Calculated properties

r2SCAN+U predicts that Mn3MoO6 (R-3m) has a largest atomic moment of 4.02 μB, a magnetisation of 0.00 T and a lead of parallel spins over the best other order of -164 meV per magnetic atom.
DFT-HSE06 predicts that CdI3Na (Fmmm) has a calculated band gap of 4.14 eV.
DD-r2SCANH gives AlBeF5 (I-4) a calculated band gap of 15.12 eV.
DFT-r2SCAN gives O6Pb2ReTc (Fm-3m) a density of 10.37 g/cm³, an energy above competing phases of 63 meV/atom and a cohesive energy of 5.08 eV/atom.
r2SCAN+U+rVV10 gives FeCl2·2H2O (Cm) a largest atomic moment of 3.42 μB, a magnetisation of 0.00 T and a lead of parallel spins over the best other order of -31.2 meV per magnetic atom. Experimentally, FeH4(ClO)2 (C2/m) has a saturation moment per atom of 0.4722 μB (in a saturating field, 4 K, static-field magnetization).
DFT-r2SCAN gives PdAg2Ga6 (P-3m1) a volume of 18.6 Å³ per atom.
DFT-PBE gives O2V (Fd-3m) a largest atomic moment of 0.74 μB, a magnetisation of 0.17 T, a size of the spin polarisation at Fermi level of 84 % and a lead of parallel spins over the best other order of 10 meV per magnetic atom.
DFT-HSE06 predicts that Sr3Fe2TeO9 (P-3c1) has an energy of formation of -2.18 eV per atom.
DFT-HSE06 predicts that CsNa2S4Ta (I-42m) has a calculated band gap of 3.56 eV.
r2SCAN+rVV10 predicts that BiBr4O4Y3 (P4mm) has a volume of 20.2 Å³ per atom.
DFT-r2SCAN predicts that GdBiThO2 (Cmcm) has a volume of 20.6 Å³ per atom.
DFT-PBE predicts that Sm2MgPdO6 (P21/c) has a volume of 12.1 Å³ per atom.